{"formula": "Y4Sb2Te3", "sg": "P-43m, cubic", "case": "on the lattice of Y4As2Te3", "xc": "HSE", "calculated band-gap energy [eV]": 0.00}
{"formula": "Na2B2MnO6", "sg": "R-3, rhombohedral", "xc": "r²SCAN", "calculated Eg sampled on the k-grid (possibly larger than the full-zone gap, set to 0 when less than 0.1 eV) [eV]": 2.03}
{"formula": "Li2TaNbO6", "sg": "R-3", "xc": "PW91", "calculated band-gap energy [eV]": 2.67}
{"formula": "Ta2Nb3MoC6", "sg": "P3m1", "case": "-1% biaxial strain in the (11-20) plane", "xc": "GGA-PBEsol", "volume per atom [Å³ per atom]": 10.7}
{"formula": "MoHfS4", "sg": "P-6m2, hexagonal", "xc": "r²SCAN", "calculated band-gap energy [eV]": 0.00}
{"formula": "AlGaO3", "sg": "Cm, monoclinic", "xc": "AM05", "volume per atom [Å³ per atom]": 10.0}
{"formula": "magnesium monosulfide", "sg": "F-43m, cubic", "observed": "MgS (Fm-3m): formation enthalpy = -347 kJ/mol, or -1.8 eV/atom (298 K)", "xc": "SCAN", "E_form [eV/atom]": -1.67}
{"formula": "AlGa2N3", "sg": "P3m1, trigonal", "observed": "AlGa2N3 (alloy, P63mc): band gap = 4.09 eV (film, photoluminescence peak)", "xc": "GGA-PBEsol", "calculated direct gap Eg,dir [eV]": 2.302}
{"formula": "Al2AsSb", "sg": "R3m, rhombohedral", "xc": "WC", "remark": "doubtful: it includes the strain energy of another functional's geometry", "relative energy E_rel (reference: P-4m2 ordering) [meV atom⁻¹]": 6.094}
{"formula": "NbLuSi2", "sg": "Pmc2_1, orthorhombic", "case": "on the lattice of ScNbSi2", "xc": "r²SCAN+SOC", "DOS within ~0.2 eV of EF [states/eV per atom]": 0.214}
{"formula": "tetragonal tungsten silicide", "case": "-1.5% uniaxial strain along [100]", "observed": "WSi2 (I4/mmm): highest zone-centre phonon = 450 cm⁻¹ (film, Raman scattering)", "xc": "GGA-PBE", "remark": "without LO-TO splitting", "highest-frequency Γ mode without LO–TO splitting [cm-1]": 434}
{"formula": "hexagonal lanthanum sesquioxide", "observed": "formation enthalpy = -428.5 kcal/mol (298 K)", "xc": "r²SCAN", "E_form [eV/atom]": -3.76}